{"formula": "MnRuCo2Pt2Ni2", "sg": "P4/mmm", "case": "-3.6% biaxial strain in the (001) plane, other dimensions held", "xc": "DFT (PBE)", "net moment [μB per atom]": 1.02}
{"formula": "antifluorite magnesium silicide", "xc": "CHGNet 0.3.0 (machine-learned potential)", "shear modulus (Hill average) [GPa]": 7.94, "Young's modulus (Hill average) [GPa]": 22.77, "elastic constant C11 [GPa]": 71.93, "elastic constant C12 [GPa]": 49.77, "elastic constant C44 [GPa]": 6.34, "Poisson's ratio (Hill average)": 0.434, "experiment": "shear modulus 47.6 GPa (Voigt average from measured stiffnesses), Young's modulus 120 GPa (antifluorite), C11 121 GPa (single crystal, 298 K, adiabatic), C12 22 GPa (single crystal, 298 K, adiabatic), C44 46.4 GPa (sound velocities), Poisson's ratio 0.18"}